First-principles data

Calculations on Ca2MgPbGe2 (#115) (P-4m2 ordering, 67% unlike pairs) with PBE yield a lattice constant a of 4.928 Å, a lattice constant c of 7.133 Å, a density of 4.380 g/cm³ and a mean distance to the nearest neighbour of 3.026 Å.
With PBEsol, we obtain for NaMgHBr2 (Pmmm) a lattice constant a of 3.710 Å, a lattice constant b of 3.763 Å, a lattice constant c of 7.443 Å, a density of 3.325 g/cm³, a mean distance to the nearest neighbour of 2.468 Å and a shortest distance from H to its first shell of neighbours of 1.855 Å.
With PBEsol, we obtain for MgCdSn2O6 (R3) (at 10 GPa) a lattice constant a of 5.324 Å, a lattice constant c of 13.93 Å, a density of 6.851 g/cm³ and a mean distance to the nearest neighbour of 2.035 Å.
Calculations on ordered Cd0.5Zn0.5S (#156) with r2SCAN yield a lattice constant a of 3.965 Å, a lattice constant c of 13.16 Å, a density of 4.483 g/cm³ and a mean distance to the nearest neighbour of 2.403 Å.
Calculations on FeCoPtNi5 (P4/mmm) (-2.4% uniaxial strain along [110]) with PBE yield a lattice constant a of 3.558 Å, a lattice constant c of 7.298 Å, a density of 10.84 g/cm³, a mean distance to the nearest neighbour of 2.486 Å, a shortest distance from Ni to its first shell of neighbours of 2.486 Å and a longest distance from Ni to its first shell of neighbours of 2.596 Å.
Calculations on ordered Ge0.75Si0.25 (#156) ((0001)-plane biaxial strain: -1.5%) with PBEsol yield a lattice constant a of 3.906 Å, a lattice constant c of 13.09 Å, a density of 4.725 g/cm³, a mean distance to the nearest neighbour of 2.404 Å, a shortest distance from Ge to its first shell of neighbours of 2.401 Å and a longest distance from Ge to its first shell of neighbours of 2.464 Å.
Calculations on Rh5PtB6 (#155) with PBEsol yield a lattice constant a of 5.926 Å, a lattice constant c of 11.96 Å, a density of 10.61 g/cm³, a mean distance to the nearest neighbour of 2.082 Å, a shortest distance from Rh to its first shell of neighbours of 2.182 Å and a longest distance from Rh to its first shell of neighbours of 2.219 Å.
Calculations on Ga2AlAs2Sb (#44) with r2SCAN yield a lattice constant a of 4.128 Å, a lattice constant b of 4.131 Å, a lattice constant c of 17.48 Å, a density of 4.879 g/cm³, a mean distance to the nearest neighbour of 2.503 Å and a shortest distance from Sb to its first shell of neighbours of 2.607 Å.
Calculations on Rb3GdB2O6 (#58) with PBE+U yield a lattice constant a of 7.217 Å, a lattice constant b of 9.607 Å and a lattice constant c of 5.719 Å.
With PBEsol, we obtain for HfTi2VO8 (#115) ((001)-plane biaxial strain: +2.4%) a lattice constant a of 3.902 Å, a lattice constant c of 9.403 Å, a density of 5.256 g/cm³, a mean distance to the nearest neighbour of 1.951 Å, a shortest distance from V to its first shell of neighbours of 1.895 Å and a longest distance from V to its first shell of neighbours of 1.968 Å.
Calculations on CsSnIBr2 perovskite (#123) (uniaxial strain ε = -2% along [110]) with r2SCAN yield a lattice constant a of 5.823 Å, a lattice constant c of 6.265 Å, a density of 4.210 g/cm³, a mean distance to the nearest neighbour of 3.184 Å, a shortest distance from Sn to its first shell of neighbours of 2.912 Å and a longest distance from Sn to its first shell of neighbours of 3.132 Å.
Calculations on AgGaOS (#156) (at 7.5 gigapascals) with PBEsol yield a lattice constant a of 3.220 Å, a lattice constant c of 6.705 Å, a density of 6.223 g/cm³, a mean distance to the nearest neighbour of 2.092 Å, a shortest distance from Ag to its first shell of neighbours of 2.262 Å and a longest distance from Ag to its first shell of neighbours of 2.478 Å.
In experiments on V5B2Si (I4/mcm), a = 5.81, c = 10.79 Å (T2, X-ray powder diffraction). Calculations on V5B2Si T2 phase with r2SCAN yield a lattice constant a of 5.758 Å, a lattice constant c of 10.71 Å, a density of 5.696 g/cm³, a mean distance to the nearest neighbour of 2.177 Å, a shortest distance from V to its first shell of neighbours of 2.224 Å and a longest distance from V to its first shell of neighbours of 2.677 Å.
Calculations on Mn21In2B6 (#225) with PBE yield a lattice constant a of 10.71 Å.
With PBE, we obtain for Ho2Ni17C3 (R-3m) a lattice constant a of 8.515 Å and a lattice constant c of 12.24 Å.
With r2SCAN, we obtain for HfZr3C3N (R3m) (+2.4% biaxial strain in the (0001) plane) a lattice constant a of 3.380 Å, a lattice constant c of 31.89 Å, a density of 7.928 g/cm³, a mean distance to the nearest neighbour of 2.334 Å, a shortest distance from N to its first shell of neighbours of 2.381 Å and a longest distance from N to its first shell of neighbours of 2.384 Å.
With PBE, we obtain for ZnSiS3 (#161) (uniaxial strain ε = -1% along [0001]) a lattice constant a of 6.089 Å, a lattice constant c of 16.08 Å, a density of 3.659 g/cm³, a mean distance to the nearest neighbour of 2.299 Å, a shortest distance from Si to its first shell of neighbours of 2.270 Å and a longest distance from Si to its first shell of neighbours of 2.477 Å.
Calculations on Si4CGe3 (Amm2) with PBEsol yield a lattice constant a of 3.682 Å, a lattice constant b of 7.516 Å, a lattice constant c of 10.57 Å, a density of 3.887 g/cm³, a mean distance to the nearest neighbour of 2.202 Å and a shortest distance from C to its first shell of neighbours of 2.096 Å.
Calculations on TlInN2 (#156) with PBEsol yield a lattice constant a of 3.593 Å, a lattice constant c of 11.66 Å, a density of 8.839 g/cm³, a mean distance to the nearest neighbour of 2.182 Å, a shortest distance from N to its first shell of neighbours of 2.156 Å and a longest distance from N to its first shell of neighbours of 2.255 Å.
In experiments on ScPb2TaO6 (Fm-3m), a = 8.136 Å (powder X-ray diffraction). With PBE, we obtain for cubic ScPb2TaO6 a lattice constant a of 8.194 Å, a density of 8.890 g/cm³ and a mean distance to the nearest neighbour of 2.189 Å.
With PBE, we obtain for GeSb2Se4 (I-4m2) a lattice constant a of 5.732 Å, a lattice constant c of 11.34 Å, a density of 5.636 g/cm³ and a mean distance to the nearest neighbour of 2.840 Å.
Calculations on ordered Zn0.5Cd0.5Rh2O4 (#216) with PBEsol yield a lattice constant a of 8.641 Å, a density of 7.385 g/cm³ and a mean distance to the nearest neighbour of 2.037 Å.
With r2SCAN, we obtain for CuZnSe2 (#160) ((0001)-plane biaxial strain: +1%) a lattice constant a of 3.954 Å, a lattice constant c of 19.21 Å, a density of 5.494 g/cm³, a mean distance to the nearest neighbour of 2.406 Å, a shortest distance from Cu to its first shell of neighbours of 2.388 Å and a longest distance from Cu to its first shell of neighbours of 2.414 Å.
Experimentally, AlCu (body-centered orthorhombic) at ambient pressure has a density of 5.13 g/cm³. Calculations on AlCu (#221) (at 6 gigapascals) with PBE yield a lattice constant a of 2.944 Å, a density of 5.891 g/cm³, a mean distance to the nearest neighbour of 2.550 Å, a shortest distance from Al to its first shell of neighbours of 2.550 Å, a longest distance from Al to its first shell of neighbours of 2.550 Å and a change in volume of -4.213 %.
Calculations on AlBSb2 (#160) with r2SCAN yield a lattice constant a of 4.032 Å, a lattice constant c of 20.31 Å, a density of 4.902 g/cm³, a mean distance to the nearest neighbour of 2.398 Å, a shortest distance from B to its first shell of neighbours of 2.295 Å and a longest distance from B to its first shell of neighbours of 2.434 Å.
With PBEsol, we obtain for a sheet of Sn4S5Se3 a lattice constant a of 3.703 Å, a lattice constant b of 12.79 Å, a mean distance to the nearest neighbour of 2.600 Å, a height between the outermost atoms of 3.379 Å, a shortest distance from Sn to its first shell of neighbours of 2.561 Å and a longest distance from Sn to its first shell of neighbours of 2.699 Å.
With r2SCAN, we obtain for TiWVC2 (#160) ((0001)-plane biaxial strain: +2.4%) a lattice constant a of 3.083 Å, a lattice constant c of 20.95 Å, a density of 8.859 g/cm³, a mean distance to the nearest neighbour of 2.107 Å, a shortest distance from W to its first shell of neighbours of 2.089 Å and a longest distance from W to its first shell of neighbours of 2.089 Å.
Calculations on HgMnV3O10 (#12) with PBE+U yield a lattice constant a of 23.45 Å, a lattice constant b of 3.669 Å, a lattice constant c of 9.758 Å and a β of the conventional cell of 92.60 °.
When Rb2Te (phase not stated) is measured, the density is 3.62 g/cm³ (pycnometric). With LDA, we obtain for Rb2Te (#194) a lattice constant a of 5.906 Å, a lattice constant c of 7.572 Å, a density of 4.334 g/cm³, a mean distance to the nearest neighbour of 3.535 Å, a shortest distance from Te to its first shell of neighbours of 3.410 Å and a longest distance from Te to its first shell of neighbours of 3.900 Å.
Calculations on Ni4GeSi3 (R3) with PBE yield a lattice constant a of 6.433 Å, a lattice constant c of 8.015 Å, a density of 6.792 g/cm³, a mean distance to the nearest neighbour of 2.384 Å, a shortest distance from Ge to its first shell of neighbours of 2.452 Å and a longest distance from Ge to its first shell of neighbours of 2.499 Å.
With PBE+D3(BJ), we obtain for WPCl (#187) (at 1 gigapascals) a lattice constant a of 3.002 Å, a lattice constant c of 12.81 Å, a density of 8.313 g/cm³ and a mean distance to the nearest neighbour of 2.500 Å.
With PBEsol, we obtain for Ni3Ag3In2 (#160) (at 20 gigapascals) a lattice constant a of 4.244 Å, a lattice constant c of 20.82 Å, a density of 11.19 g/cm³, a mean distance to the nearest neighbour of 2.539 Å and a mean distance from the In site to its 14 nearest neighbours of 2.773 Å.